First-principles data

According to PBEsol, Ga4PSb3 (Amm2) has a volume of 26.3 Å³ per atom.
According to optB86b-vdW, Rh has a density of states within about 0.4 eV of the Fermi level of 1.405 states/eV per atom, a Drude plasma energy (mean over directions) of 10.09 eV and a resistivity times mean free path, ρλ (mean over directions) of 3.221 10⁻¹⁶ Ω m². In the lab, it shows a plasma energy of 4.16 eV (from infrared Drude fit, optical). In the lab, Rh (Fm-3m) shows a product of resistivity and mean free path of 4.5 10⁻¹⁶ Ω m² (film, by Fuchs' model, Fuchs-Sondheimer fit of resistivity against thickness).